First-principles data

SevenNet-0 (machine-learned potential) gives CoCu [P-6m2] an elastic constant C44 of 37.55 GPa, a Poisson's ratio (Hill average) of 0.349, a longitudinal speed of sound in a polycrystal of 4.828 km/s, a transverse speed of sound in a polycrystal of 2.326 km/s and an elastic Debye temperature of 345.5 K.
Experiment gives unstrained LiO (P63/mmc) an optical gap of 3.0 eV (powder, 295 K, UV/Vis diffuse reflectance). HSE06@PBE gives hexagonal LiO (uniaxially strained by +1.6% along [11-20], zero transverse strain) a computed smallest direct gap of 4.240 eV.
DFT (LDA) predicts that Ru<sub>3</sub>RhN [Pm-3m] has a lowest optical phonon at the zone centre (negative if imaginary) of -173.6 cm⁻¹.
PBE+U gives Ca<sub>3</sub>Fe<sub>2</sub>TiO<sub>8</sub> [P2<sub>1</sub>] a volume of 12.3 Å³/atom.
PET-OMat-S (machine-learned potential) predicts that ZrTi<sub>2</sub>Nb<sub>2</sub>N<sub>5</sub> [Imm2] has a formation energy of -1.43 eV/atom.
DFT (PBEsol) predicts that GeBiGaSe4 [I-4m2] (on the lattice of GeBiSbSe4) has a mean distance to the nearest neighbour of 2.746 Å and a mean distance from the Ga site to its 6 nearest neighbours of 2.770 Å.
MACE-MPA-0 (machine-learned potential) gives MgCd<sub>2</sub>HgTe<sub>4</sub> [Cm] (-2.4% axial strain in the [001] direction) a volume of 36.1 Å³/atom.
DFT (PBEsol) gives an atomically thin sheet of NbW<sub>3</sub>S<sub>8</sub> (uniaxial strain of +2.4% parallel to the shortest primitive vector) a transverse strain in the plane of -0.587 %.
DFT (PBEsol) predicts that HgZnSTe [P3m1] (at 3 GPa) has a lattice constant a of 4.071 Å, a lattice constant c of 6.992 Å, a density of 7.043 g/cm³, a mean distance to the nearest neighbour of 2.472 Å, a shortest distance from Te to its first shell of neighbours of 2.590 Å and a longest distance from Te to its first shell of neighbours of 2.726 Å.
DFT (PBE) predicts that Ba<sub>2</sub>ZrTiO<sub>6</sub> [P4/mmm] (-1% axial strain in the [110] direction) has a computed smallest direct gap of 1.960 eV.
In experiments on NaNbO3 (Pbcm), the optical gap is 3.5 eV (at an unstated temperature, by electron energy-loss spectroscopy, on a polycrystal). DFT (PBE) predicts that NaNbO<sub>3</sub> [Amm2] has a computed band gap of 2.17 eV.
MACE-MPA-0 (machine-learned potential) predicts that ScGaAlN3 [I4mm] (+1.5% uniaxial strain along [110]) has an energy relative to the unstrained cell of 1.380 meV/atom and a uniaxial stress, positive in tension of 2.905 GPa.
DFT (r2SCAN) gives Sr<sub>4</sub>HfMn<sub>3</sub>O<sub>12</sub> [Cmmm] a magnetic moment of 0.16 μB/atom.
PET-OMAD-S (machine-learned potential) gives CsCdSb [P4/nmm] a formation energy of -0.42 eV/atom.
GLLB-SC predicts that BaFCl [P4/nmm] (-1% biaxial strain in the (100) plane) has an electron effective mass of 0.55 m_e.
DFT (PBEsol) predicts that GeSi<sub>7</sub>C<sub>7</sub>Sn [P3m1] has a formation energy of 0.10 eV/atom.
DFT (PBEsol) gives fcc Ta a density of states at the Fermi level of 1.165 states/eV per atom and a mean Fermi velocity of 5.919 10⁵ m/s.
DFT (PBE) gives HfNbSi<sub>2</sub>O<sub>8</sub> [P-4m2] (remark: doubtful) a density of states within about 0.4 eV of the Fermi level of 0.229 states/eV per atom.
DFT (PBE) gives an atomically thin sheet of BiInSe<sub>3</sub> (uniaxial strain ε<sub>yy</sub> = +1.2%, y in-plane and ⊥ shortest lattice vector) a lattice constant a of 4.063 Å, a lattice constant b of 7.200 Å, a mean distance to the nearest neighbour of 2.795 Å, a height between the outermost atoms of 6.786 Å, a shortest distance from Se to its first shell of neighbours of 2.733 Å and a longest distance from Se to its first shell of neighbours of 3.152 Å.
DFT (r2SCAN) predicts that calcite-type GaBO3 [R-3c] (-2.4% biaxial strain in the (0001) plane) has an energy relative to the unstrained cell of 17.76 meV/atom and a mean in-plane stress, positive in tension of -13.80 GPa.
DFT (PBEsol) predicts that PdRuSi [P-62m] has a formation energy of -0.43 eV/atom.
rVV10 predicts that NiCdSb3 [I4mm] has a volume of 25.6 Å³/atom.
When unstrained MoP (P-6m2) is measured, the highest zone-centre phonon is 409 cm⁻¹ (single crystal, Raman at room temperature). DFT (r2SCAN) predicts that WC-type MoP ((10-10) in-plane biaxial strain of +2%) (remark: without LO-TO splitting) has a highest zone-center phonon of 392 cm-1.
Experiment gives unstrained InPS4 (I-4) a volume of 23.87 Å³/atom (diffraction). DFT (PBEsol) gives InPS<sub>4</sub> [I-4] ((100) in-plane biaxial strain of +1.5%) a volume of 24.4 Å³/atom.